Simulation summary

When TaNbAsP in Imm2, no. 44 (biaxially strained by -2.4% in the (010) plane) is calculated with LAK, the volume is 16.6 Å³ per atom.
We ran rSCAN on TiGeSi2O8 in P3m1, no. 156 (at 20 GPa) and found that its volume is 17.1 Å³ per atom.
When NiLiSe2S2 in P2/m, no. 10 is calculated with PBE, the volume is 18.3 Å³ per atom.
When ZrPt in Pm-3m, no. 221 is calculated with r2SCAN+rVV10, the volume is 18.5 Å³ per atom. Measurements on it find a volume of 18.13 Å³/atom (diffraction).
We ran r2SCAN on Ru2AsS in Pmm2, no. 25 and found that its volume is 15.2 Å³ per atom.
When Ba2CoWO6 in Fm-3m (-1.5% biaxial strain in the (001) plane) is calculated with PET-OMat-S (machine-learned potential), the volume is 13.8 Å³ per atom. Experimentally, unstrained Ba2CoWO6 (Fm-3m) has a volume of 13.33 Å³/atom (diffraction).
When SnGeSi2P4 in I-4, no. 82 is calculated with PBE, the volume is 21.5 Å³ per atom.
We ran PBE on Ni2In-type FeNiGe (biaxially strained by +1.6% in the (11-20) plane) and found that its volume is 12.4 Å³ per atom.
When YNi2P2C in I4/mmm, no. 139 is calculated with PET-OMat-S (machine-learned potential), the volume is 13.5 Å³ per atom.
When Pd3Au in I4/mmm is calculated with r2SCAN, the volume is 15.5 Å³ per atom.
When B2 ruthenium monosilicide is calculated with LDA, the volume is 12.2 Å³ per atom.
We ran LDA on graphite (carbon) in P6_3/mmc, no. 194 (biaxially strained by -2.4% in the (0001) plane) and found that its volume is 8.1 Å³ per atom. Experimentally, unstrained C (P63/mmc) has a volume of 8.82 Å³/atom (diffraction).